Calculated properties

We ran r²SCAN on a two-dimensional crystal of molybdenum telluride (MoTe₂) and found that its valence band maximum below the vacuum level is 5.1 eV. We ran PBEsol on a two-dimensional crystal of tungsten rhenium oxide (WReO₆) (in the unit cell of WMoO₆) and found that its electronic DOS g(EF) is 0.233 states/eV per atom. We ran vdW-DF-cx on rhombohedral zirconium bromide (ZrBr) (space group R3̄m) ((0001) plane strained biaxially by +1.6%) and found that its Fermi velocity averaged over the Fermi surface is 1.656 10⁵ m/s, its strain energy Es is 5.632 meV per atom and its mean in-plane stress σ∥ (positive = tensile) is 2.288 GPa. When Ga3Al2Sb5 (space group Imm2) is calculated with rSCAN, the calculated Eg (direct) is 0.938 eV. In experiments on Al0.4Ga0.6Sb (alloy, F-43m), the band gap is 1.16 eV (300 K, cast ingot, p-type 8.6e17 to 2.8e18 cm-3, optical). We ran SCAN on tetragonal strontium hafnium oxide (SrHfO₃) (space group P4/mbm) and found that its calculated band-gap energy is 4.3 eV. Measurements on SrHfO3 (cubic perovskite, Pm-3m) find a band gap of 6.1 eV. When Cu2Ni2O3 (space group Fddd) is calculated with PBE+U, the E_form is -0.8 eV atom⁻¹. When orthorhombic zirconium titanium nitride (ZrTi₂N₃) (space group Immm) is calculated with r²SCAN, the d_max from Zr to its first coordination shell is 2.237 Å. We ran HSE06+D3(BJ) on tetragonal rubidium lithium sulfide (RbLiS) (space group P4/nmm) and found that its calculated band-gap energy is 4.0 eV. We ran PBE+D3 on PbGeCS (space group P3m1) and found that its E_form is 0.5 eV atom⁻¹. When K2NaAlF6 (space group Fm-3m) (-2.25% biaxial strain in the (111) plane) is calculated with PBEsol, the unit-cell edge length a is 8.049 Å, the D_calc is 3.088 g cm⁻³, the mean distance to the closest neighbouring atom is 2.053 Å, the shortest F–X distance (X in the first shell) is 1.813 Å, the d_max from F to its first coordination shell is 1.813 Å and the perpendicular strain ε⊥ along the (111) normal is 1.785 %. In experiments on unstrained K2NaAlF6 (cubic Fm3m elpasolite, Fm-3m), a = 8.119 Å (X-ray diffraction). In experiments on unstrained K2NaAlF6 (elpasolite, Fm-3m), the density is 3.002 g/cm³ (calculated from X-ray cell). We ran PBE on a two-dimensional crystal of iron selenide (FeSe) (uniaxial Δa/a0 = +2% at fixed transverse dimensions, with a the shortest lattice vector) (remark: doubtful; without LO-TO splitting) and found that its highest-frequency Γ mode without LO–TO splitting is 325 cm-1. We ran PBE+D3(BJ) on monoclinic zirconium titanium molybdenum selenide (Zr₂TiMoSe₈) (space group P2/m) (under uniaxial strain of -1.5% in the [010] direction) and found that its mean atomic volume is 22 Å³/atom. We ran PBEsol on orthorhombic barium lead tin oxide (BaPbSn₂O₆) (space group Amm2) (under biaxial strain of +1% in the (001) plane, other dimensions fixed) and found that its effective mass of electrons is 0.22 m0. We ran r²SCAN on a sheet of NbSSe (-1% biaxial strain in its plane) (remark: doubtful) and found that its work function Φ is 5.7 eV. We ran PBEsol on Mn2RuPtP2 (space group Pmn21) and found that its net spin moment is 1.0 Bohr magnetons per atom. We ran r²SCAN on monoclinic tantalum tungsten molybdenum nitride (Ta₄WMo₃N₈) (space group C2/m) ((010) plane strained biaxially by +2.25%) and found that its average DOS within approximately ±0.4 eV of the Fermi level is 0.420 states/eV per atom and its mean in-plane stress σ∥ (positive = tensile) is 14.17 GPa. We ran PBEsol on CrVO4-type FeVO₄ (shear strain of +1.5% between the [010] and [001] directions) and found that its net spin moment is 0.8 Bohr magnetons per atom. When FeSi-type CoGe is calculated with PBEsol, the bulk elastic modulus is 185 GPa. When orthorhombic GeS is calculated with rev-vdW-DF2, the unit-cell edge length a is 10.58 Å, the unit cell dimension b is 3.672 Å, the lattice constant c is 4.306 Å, the D_calc is 4.155 g cm⁻³, the mean distance to the closest neighbouring atom is 2.453 Å and the shortest S–X distance (X in the first shell) is 2.453 Å. Experimentally, GeS (Pnma) has a = 10.481, b = 3.646, c = 4.299 Å (diffraction, on the paper's own axes) and a density of 4.24 g/cm³ (orthorhombic, single crystal, calculated from X-ray cell). When Rb2PbCdCl6 (space group P4/mmm) is calculated with HSE06, the calculated band-gap energy is 2.0 eV. When rhombohedral molybdenum zirconium nitride (Mo₃Zr₂N₅) (space group R3̄m) is calculated with WC, the average DOS within approximately ±0.2 eV of the Fermi level is 0.510 states/eV per atom. When a two-dimensional crystal of SnGeRhVTe₆ is calculated with optB86b-vdW (remark: doubtful: it includes the strain energy of another functional's geometry), the E_form is -0.1 eV atom⁻¹. When a two-dimensional crystal of MoSeTe is calculated with PET-OMAD-S (machine-learned potential) (remark: without LO-TO splitting), the highest-frequency Γ mode without LO–TO splitting is 324 cm-1. When SnO2 (space group C2221) is calculated with SevenNet-0 (machine-learned potential), the mean atomic volume is 24 Å³/atom. When SnO2 (P42/mnm) is measured, the volume is 11.97 Å³/atom (diffraction). We ran PBEsol on monoclinic sodium chromium oxide (NaCrO₂) (space group C2/m) (12 GPa) and found that its net spin moment is 0.0 Bohr magnetons per atom. We ran PBEsol on rhombohedral Sc₄Te₂Se (space group R3̄m) ((0001) plane strained biaxially by -2%) and found that its perpendicular strain ε⊥ along the (0001) normal is 1.863 %. We ran r²SCAN on monoclinic Sr₂VAs₂O₉ (space group Cc) and found that its net spin moment is 0.1 Bohr magnetons per atom. We ran SevenNet-0 (machine-learned potential) on trigonal gadolinium aluminum oxide (GdAlO₃) (space group P3m1) and found that its min. optical phonon freq. at Γ (imag. as negative) is 119.6 cm-1. When tetragonal CaTiO3 (space group I4/mcm) (-3% uniaxial strain along [110]) is calculated with PBE, the harmonic mean of the directional hole effective masses is 0.667 m0, the strain energy Es is 9.564 meV per atom and the tension-positive uniaxial stress is -8.885 GPa. When rock-salt LiH (under uniaxial strain of -0.8% in the [111] direction) is calculated with PET-OMAD-S (machine-learned potential), the strain energy Es is 0.135 meV per atom and the tension-positive uniaxial stress is -0.675 GPa. When monoclinic NaTlSb₂Te₄ (space group C2/m) is calculated with PET-OMAD-S (machine-learned potential), the mean atomic volume is 32 Å³/atom. When trigonal Sc₂Ge₂Te₅ (space group P3̄m1) (uniaxially strained by +1% along [112̄0], zero transverse strain) is calculated with rev-vdW-DF2, the strain energy Es is 0.622 meV per atom and the tension-positive uniaxial stress is 0.750 GPa.